DFT results

When SnSi3 [P3m1] is calculated with PET-OMAD-S (machine-learned potential), the cell volume per atom is 23.2 Å^3/atom.
When rhombohedral Al4HfZrC5 [R3m, rhombohedral] is calculated with vdW-DF2, the density of states N(E) averaged over approximately E_F ± 0.4 eV is 0.150 states/eV per atom.
When a 2D sheet of NbMoTe4 is calculated with DFT (PBEsol), the E_f is -0.34 eV/atom.
We ran HSE06@PBE on trigonal Zn2STe [P3m1, trigonal] (at 1.5 GPa) and found that its calculated energy gap is 1.05 eV. Measurements on ZnS0.5Te0.5 (alloy) at ambient pressure find a band gap of 2.36 eV.
When cubic Sn3Sb2 [Pn-3m, cubic] (+2% biaxial strain in the (001) plane, other dimensions held) is calculated with WC (remark: doubtful: the k-mesh, or the interpolation on it, may be too coarse), the density of states N(E) averaged over approximately E_F ± 0.2 eV is 0.292 states/eV per atom.
We ran DFT (PBEsol) on monoclinic GaAlN2 [Pm, monoclinic] (-1.2% biaxial strain in the (010) plane) and found that its energy difference ΔE with respect to the unstrained lattice is 3.965 meV/atom and its mean in-plane stress (negative in compression) is -4.732 GPa.
When cubic MnCrGa2 [Fm-3m, cubic] is calculated with DFT (PBEsol), the density of states N(E) averaged over approximately E_F ± 0.2 eV is 0.643 states/eV per atom, the average band velocity magnitude at E_F is 3.473 10⁵ m/s, the spin polarization near E_F is -54.94 % and the largest atomic spin magnetic moment is 2.094 μ_B.
When hexagonal TaNbC2 [P-6m2, hexagonal] is calculated with DFT (PBEsol), the E_f is -0.44 eV/atom.
When tetragonal BaSnHf2O6 [P4/mmm, tetragonal] (at 2 GPa) is calculated with rSCAN, the cell volume per atom is 14.0 Å^3/atom.
When rhombohedral LiBiF6 [R-3, rhombohedral] is calculated with r2SCAN meta-GGA, the cell volume per atom is 13.0 Å^3/atom. Measurements on it find a volume of 13.55 Å³/atom (diffraction).
We ran DFT (PBEsol) on trigonal K2PtC2 [P-3m1, trigonal] (-1% biaxial strain in the (0001) plane) (remark: doubtful: the differences between the cells may be largely numerical noise or rounding) and found that its harmonic mean of the directional hole effective masses is 0.467 mₑ.
We ran PET-MAD-S 1.6 (machine-learned potential) on trigonal TaNb2C3 [P-3m1, trigonal] (remark: without LO-TO splitting) and found that its highest Γ-point phonon frequency is 564 cm^-1.
When a 2D sheet of HfSe2 (-0.5% biaxial strain in its plane) is calculated with DFT (PBE), the ionization potential is 6.46 eV.
When monoclinic In2GaYN4 [Pm, monoclinic] (+1% uniaxial strain along [001]) is calculated with r2SCAN meta-GGA, the cell volume per atom is 15.1 Å^3/atom.
We ran DFT (PBE) on a 2D sheet of ZrSnS4 (on the lattice of ZrSnSe4) and found that its average nearest-neighbor distance ⟨d_NN⟩ is 2.596 Å, its thickness excluding van der Waals radii is 2.811 Å and its mean bond length between the S site and its 3 nearest neighbours is 2.625 Å.
We ran DFT (PBE) on YSc2InN4 [I4/mmm] (-0.8% uniaxial strain along [110]) and found that its average electron effective mass is 0.33 mₑ.